DFT results

- Ti3Al (I4/mmm): PBE density of states N(E) averaged over approximately E_F ± 0.2 eV 1.063 states/eV per atom, mean carrier speed at the Fermi energy 2.056 10⁵ m/s
- double perovskite MgPb2TeO6 (Fm-3m, cubic), +1% biaxial strain in (001), no Poisson relaxation: CHGNet 0.3.0 (machine-learned potential) lowest ω_opt(Γ) (< 0 if imaginary) -156.8 cm^-1
- Sb (Pm-3m, cubic), under 0.5 GPa: PET-MAD-S 1.6 (machine-learned potential) compression modulus 55 GPa; vs experiment: Sb (rhombohedral, R-3m) at ambient pressure: bulk modulus = 38.2 GPa
- Zn2SSe (R3m, rhombohedral): SevenNet-0 (machine-learned potential) Voigt–Reuss–Hill shear modulus 25.88 GPa, Young's modulus (Voigt–Reuss–Hill average) 68.46 GPa, c11 104.5 GPa, c12 46.59 GPa, c13 40.99 GPa, c33 114.1 GPa
- MgIn2GeO6 (P4/mmm, tetragonal): revPBE computed energy band gap 0.0 eV
- GeSb2Se4 (I-4m2, tetragonal), under 6 GPa: PBEsol volume per atom 23 A^3/atom
- Mn2SeTe (P-6m2), +1.6% biaxial strain in the (0001) plane, other dimensions held: rev-vdW-DF2 computed energy band gap 0.0 eV; vs experiment: Mn2SeTe (alloy, P63mc): band gap = 2.7 eV (film, UV-visible optical transmission)
- Sn3CGe2 (I-4m2, tetragonal): PBE+D3(BJ)+SOC (remark: doubtful: it includes the strain energy of another functional's geometry) formation energy from the elements 0.4 eV/atom
- CsCl-type ScRu, under 4 GPa: PBE (remark: without LO-TO splitting) highest Γ-point phonon frequency 219 cm^-1
- clinopyroxene MgGeO3 (C2/c, monoclinic), uniaxial strain ε = +2.4% along [001]: PET-MAD-S 1.6 (machine-learned potential) elastic strain energy 4.199 meV per atom, uniaxial stress (tension positive) 5.198 GPa
- InP: r2SCAN volume per atom 26 A^3/atom; vs experiment: volume = 25.03 Å³/atom (diffraction)
- LiCrMn3O8 (P-1, triclinic): PBE maximum site-projected spin moment 2.900 μB
- rock-salt CaS (Fm-3m, cubic), biaxially strained by -0.75% in the (001) plane: GW (G0W0 from LDA) computed E_g^dir 5.056 eV; vs experiment: unstrained CaS (NaCl type, Fm-3m): smallest direct gap = 5.34 eV (single crystal, 2 K, direct gap at X point)
- CeTe (Fm-3m), -0.75% biaxial strain in the (001) plane: PBEsol magnetic moment 0.4 μB per atom
- WCrSi4 (Cmmm), +1.6% biaxial strain in the (001) plane: PBEsol computed energy band gap 0.0 eV
- NbWMo2 (P2/m), -2% biaxial strain in the (001) plane: PET-OMat-S (machine-learned potential) elastic strain energy 14.58 meV per atom, avg. in-plane stress (+ = tension) -7.271 GPa
- YbSnWO6 (P4mm): WC (remark: doubtful) density of states N(E) averaged over approximately E_F ± 0.2 eV 0.615 states/eV per atom
- cubic Rb2Se: r2SCAN+D3(BJ)-ATM computed E_g^dir 2.569 eV
- Hf3ZrN2 (Cc, monoclinic): PBEsol (remark: doubtful: it includes the strain energy of another functional's geometry) configurational energy (Amm2 ordering taken as zero) -0.132 meV per atom
- α-PbO2-type GeO2 (Pbcn): PBEsol mass density 6.270 g/cc, nearest-neighbor distance averaged over all atoms 1.875 Å, cell parameter a 4.326 Å, unit-cell edge length b 5.346 Å, length of lattice vector c 4.792 Å, minimum nearest-neighbour distance for Ge 1.875 Å; vs experiment: GeO2 (phase not stated): density = 4.25 g/cm³
- MnPdTe2 (P-3m1), -1.5% uniaxial strain along [0001], other dimensions held: PBE computed energy band gap 0.0 eV
- AgAuBi2 (Immm): PBE (remark: without LO-TO splitting) highest Γ-point phonon frequency 146 cm^-1
- Mo2Rh3 (P-3m1, trigonal), under 10 GPa: WC density of states N(E) averaged over approximately E_F ± 0.2 eV 1.260 states/eV per atom
- spinel AlV2O4 (Fd-3m, cubic), starting space group Imma: r2SCAN (remark: not the ground state; doubtful: the cell's symmetry or starting geometry may have kept it from a lower structure) minimum nearest-neighbour distance for V 2.077 Å
- HfSnO4 (Imma, orthorhombic): PBEsol mass density 6.613 g/cc, nearest-neighbor distance averaged over all atoms 2.092 Å, cell parameter a 6.304 Å, unit-cell edge length b 6.389 Å, length of lattice vector c 9.007 Å, average distance from the O site to its 3 nearest neighbors 2.100 Å
- SbNbO4 (Cmmm, orthorhombic), under 12 GPa: HSEsol computed energy band gap 0.3 eV; vs experiment: SbNbO4 (Pna21) at ambient pressure: band gap = 3.1 eV (powder, diffuse reflectance)
- Hg2Ga2SSe3, sheet: PBE+D3(BJ) density of states N(E) averaged over approximately E_F ± 0.2 eV 0.539 states/eV per atom
- CaTaTe3 (P6_3/mmc, hexagonal): PET-OMat-S (machine-learned potential) volume per atom 30 A^3/atom
- MoReSe4 (P-6m2, hexagonal): PBE+D3(BJ) volume per atom 19 A^3/atom
- NaNO2 (Imm2), +1.5% shear strain between [001] and [100]: PBEsol (remark: without LO-TO splitting) highest Γ-point phonon frequency 1343 cm^-1; vs experiment: unstrained NaNO2 (ferroelectric, Imm2): highest zone-centre phonon = 1320 cm⁻¹ (298 K, nu1 internal mode, A1; only TO frequencies listed)
- Mg5Zn3S8 (R3m, rhombohedral): PBEsol mass density 3.548 g/cc, nearest-neighbor distance averaged over all atoms 2.551 Å, cell parameter a 3.624 Å, length of lattice vector c 70.89 Å, average distance from the S site to its 6 nearest neighbors 2.561 Å
- ZrNbO4 (P-4m2, tetragonal): PBE (remark: doubtful: it includes the strain energy of another functional's geometry) formation energy from the elements -2.9 eV/atom